Calculated properties

monoclinic Fe-Ir compound FeIr₂(100) surface (space group C2/m, #12), 14.0 Å thick film
functional: HSE12s
remark: not the ground state; doubtful
E_vac − E_F: 4.77 eV

tetragonal NiCo₂Te₄ (nickel cobalt telluride) (space group I4₁/amd, #141)
functional: PBEsol
electronic DOS in a window of about ±0.4 eV centered on the Fermi energy: 0.414 states/eV per atom

tetragonal W-Pd compound WPd₄ (space group I4/m, #87)
functional: MACE-MPA-0 (machine-learned potential)
formation energy: -0.10 eV/atom

monoclinic Sr-Au-Sn compound Sr₃Au₂Sn₂(001) surface (space group C2/m, #12), 15.1 Å thick film
functional: HSE06
E_vac − E_F: 3.40 eV

ZrPd2Cu (space group Pmmn), Ti substituting for Zr, 1 in 8
functional: HSE06
energy of substitution: 0.62 eV

Rb3VCO8 (space group Cm), neutral O vacancy (site 5 of 6), 26-atom cell, from the pure elements
functional: LDA
remark: doubtful: it includes the strain energy of another functional's geometry
formation enthalpy: 0.53 eV

tetragonal Ag₂AuVTe₄ (silver gold vanadium telluride) (space group P-42m, #111)
functional: HSE06
calculated band gap: 1.12 eV

hexagonal Y-Pt-Sn compound YPt₂Sn(10-10) surface (space group P6₃/mmc, #194), 7.8 Å thick film
functional: r2SCAN
E_vac − E_F: 3.80 eV

CaZn2GaAl (space group I-4m2), Cd substituting for Zn, 1 in 10
functional: r2SCAN
a: 4.102 Å
lattice parameter c: 11.37 Å
average of the 5 shortest interatomic distances from the doping site: 2.689 Å
ΔV/V (per-atom volumes): 1.901 %

monoclinic BaBiBO₄(001) surface (space group C2/m, #12), 12.8 Å thick film
functional: PBEsol
electron affinity (EA): 2.07 eV

hexagonal ZrNi₃Ge₂ (zirconium nickel germanide) (space group P6₃/mmc, #194)
functional: PBEsol
remark: without LO-TO splitting
highest-frequency Γ mode without LO–TO splitting: 313 cm-1

triclinic Sb₂SeTe₂ (space group P-1, #2), sheet, layer count 1
functional: PBEsol+D3(BJ)
ionization potential: 5.11 eV

PbSiO3 (space group Pm-3m)
functional: PBEsol
bulk modulus K: 220 GPa
experiment: PbSiO3 (P2/c): bulk modulus 52 GPa (synchrotron X-ray diffraction in a diamond anvil cell with helium)

orthorhombic V₂P (vanadium phosphide) (space group Pnma, #62), molybdenum dopant on a vanadium site (Mo_{V}) (13-fold site), 1/16 substitution
functional: r2SCAN
a: 6.165 Å
cell length b: 3.265 Å
lattice parameter c: 7.528 Å
average of the 13 shortest interatomic distances from the doping site: 2.769 Å
ΔV/V (per-atom volumes): 0.693 %

triclinic In₃Si₃PTe₈ (space group P1, #1), middle one of the dopant pairs
functional: rMS-RPBEl
remark: doubtful: it includes the strain energy of another functional's geometry
binding energy E_b of the defect pair (negative for attraction): 0.144 eV

tetragonal Pt-Ag-Ga compound Pt₂AgGa₂(100) surface (space group P4/mbm, #127), 11.1 Å thick film
functional: PET-MAD-S 1.6 (machine-learned potential)
surface energy σ: 1.44 J/m^2

cubic W-Pt compound WPt₁₂(001) surface (space group Im-3, #204), 11.1 Å thick film
functional: EAM (force field)
surface energy σ: 2.42 J/m^2

tetragonal BaAg₄As₂ (barium silver arsenide) (space group P4₂/mnm, #136), (001) facet, 4.3 Å thick film
functional: r2SCAN
calculated band gap: 1.24 eV

Ba2LaRh (space group P4/nmm), (100) surface, 6.1 Å film
functional: HISS+SOC
E_vac − E_F: 2.47 eV

orthorhombic Nb-Mo-Pt compound Nb₆Mo₅Pt(001) surface (space group Immm, #71), 20.3 Å thick film
functional: HSE12
E_vac − E_F: 4.64 eV

BeCN₂, (100) film, thickness t ≈ 9 Å (ordered-cell indices)
functional: sX-LDA
calculated E_g^dir: 5.083 eV

rhombohedral Ti₅C₃P₂ (space group R-3m, #166), neutral carbon vacancy (V_{C}) (site 1 of 2), 40-atom host supercell
functional: r2SCAN
electronic DOS in a window of about ±0.4 eV centered on the Fermi energy: 0.413 states/eV per atom

trigonal Rh-Pt-Ga compound RhPt₂Ga₂ (space group P-3m1, #164), neutral antisite gallium on the platinum sublattice (Ga_{Pt}), 45 atoms per supercell, pure elements as reference
functional: PBEsol
formation enthalpy: 1.32 eV

monoclinic Ti₆PtNiSi₈ (titanium platinum nickel silicide) (space group Pm, #6), neutral titanium vacancy (V_{Ti}) (site 2 of 6), 32 atoms per supercell, pure elements as reference
functional: SCAN+rVV10
remark: doubtful: it includes the strain energy of another functional's geometry
formation enthalpy: 2.93 eV

CaPt4Si2 (space group P42/mnm), neutral Pt-on-Si antisite, 28-atom cell, from the pure elements
functional: PBEsol
formation enthalpy: 2.05 eV

rhombohedral ordered Cd₀.₈Zn₀.₂S₀.₈Te₀.₂ (space group R3m, #160), gold dopant on a cadmium site (Au_{Cd}) (site 4 of 4), 1/16 substitution
functional: PBEsol
calculated ε(lowest unoccupied) − ε(highest occupied): 0.000 eV

orthorhombic La₃CeCo₂Ni₂N₂ (space group Fmmm, #69)
functional: r2SCAN
magnetization M: 0.29 μB per atom

A15 V₃Ir (space group Pm-3n, #223), lead dopant on a vanadium site (Pb_{V}), 1/24 substitution
functional: PBEsol
energy of substitution: 2.75 eV

Ti5In2N3 (space group R-3m), Ge substituting for In, 1 in 8
functional: r2SCAN+rVV10+SOC
remark: doubtful: it includes the strain energy of another functional's geometry
energy of substitution: -0.07 eV

Nb2Pd2SiGe (space group Pmn21)
functional: r2SCAN
Ge–neighbour distance averaged over the 9 closest atoms: 2.637 Å

CaMgP₂Se₆, neutral selenium vacancy (V_{Se}) in a sheet, 30 atoms per supercell, pure elements as reference
functional: MACE-MPA-0 (machine-learned potential)
formation enthalpy: 1.13 eV

monoclinic TiVO₄ (titanium vanadium oxide) (space group P2₁/m, #11), (010) facet, 3.7 Å thick film
functional: HISS
remark: doubtful: it includes the strain energy of another functional's geometry
surface energy σ: 0.46 J/m^2